compound & space group & method & Cr spin moment [μB] & measured \\
\hline
spinel Cr2ZnS4 & No. 227 & HSE06 hybrid DFT & 2.84 & - \\
Cr2(SO4)3 & R-3 & revTPSS & 2.37 & - \\
PdCrO2 & R-3m & r2SCAN+U & 2.39 & ordered moment 2.2 μB (for Cr, at 2 K, by neutron diffraction, on a single crystal) \\
Cr2GeC MAX phase & P63/mmc & vdW-DF2 & 1.00 & - \\
Cr3Si & No. 223 & PBE+D3 & 0.00 & - \\
hexagonal CrH & - & HSE06 hybrid DFT & 3.10 & - \\